Simulation summary

BLYP run on indium nitride finished: mean atomic volume = 17 Å³ per atom; vs expt.: volume = 15.39 Å³/atom (diffraction)
DFT (LDA) run on Fe2OSe (#119) (remark: not the ground state) finished: formation energy per atom = -0.5 eV/atom
DFT-PBE run on tantalum iridium platinum boride Ta2Ir3Pt3B2 (#99) finished: D_calc = 17.07 g/cc, mean nearest-neighbour (NN) spacing = 2.221 Å, a = 3.890 Å, c = 9.935 Å, average Ta-site bond length (first coordination sphere) = 2.975 Å
DFT-PBEsol run on intermetallic RuIr (#187), -1.2% biaxial strain in the (0001) plane finished: electronic density of states near the Fermi level (within about 0.2 eV) = 0.914 states/eV per atom, mean carrier speed at the Fermi energy = 5.389 10⁵ m/s, average in-plane stress (σxx + σyy)/2 (tensile > 0) = -9.490 GPa
DFT (LDA) run on titanium niobium aluminum carbide TiNbAlC (#187) finished: mean atomic volume = 14 Å³ per atom
DFT-PBE run on Mg3O2Te (#164) (remark: doubtful: differences from other cells or methods may come from unequal k-meshes, smearings or other settings) finished: VRH shear modulus G = 29.70 GPa, modulus of elasticity (Hill average) = 79.73 GPa, stiffness matrix element C11 = 119.9 GPa, stiffness matrix element C12 = 66.29 GPa, stiffness matrix element C13 = 66.25 GPa, stiffness matrix element C33 = 120.9 GPa
DFT-PBEsol run on intermetallic HfNbCr2Mo4 (#123), +2% uniaxial strain along [001] finished: energy relative to the unstrained structure = 5.329 meV/atom, applied uniaxial stress (σ > 0 for tension) = 5.813 GPa
WC run on Zr2InC MAX phase, +3% biaxial strain in the (0001) plane finished: calculated VBM–CBM gap = 0.0 eV
DFT (LDA) run on barium zirconium hafnium oxide Ba3ZrHf2O9 (#123), +3% uniaxial strain along [001] finished: a = 4.105 Å, c = 12.76 Å, D_calc = 7.756 g/cc, mean nearest-neighbour (NN) spacing = 2.235 Å, minimum distance from O to its nearest neighbors = 2.053 Å, maximum first-shell bond length around oxygen = 2.152 Å
DFT-PBEsol run on matlockite-type SrFCl (#129) finished: static dielectric constant = 9; vs expt.: static permittivity = 8.2 (in the basal plane)
DFT-PBEsol run on sodium iron oxide Na2FeO3 (#36), +1% biaxial strain in the (001) plane, other dimensions held finished: maximum atom-resolved spin moment = 2.617 Bohr magnetons, energy relative to the unstrained structure = 0.931 meV/atom, average in-plane stress (σxx + σyy)/2 (tensile > 0) = 1.293 GPa
DFT-PBE run on Sr2FeVO6 (P4/mmm), at 4 GPa finished: magnetic moment per atom = 0.3 Bohr magnetons per atom
optB88-vdW run on platinum nickel telluride PtNiTe2 (#160), +1.5% biaxial strain in the (0001) plane finished: mean atomic volume = 22 Å³ per atom
DFT-PBE run on CsPbIClBr (#47), +4.5% shear strain between [010] and [100] finished: me* = 0.19 m_0
PBE0@PBE run on thallium indium gallium fluoride Tl2InGaF6 (#225) finished: calculated Eg^dir = 3.522 eV
PET-OMAD-S+D3(BJ) (machine-learned potential) run on Cu3VSe2S2 (#35) finished: mean atomic volume = 19 Å³ per atom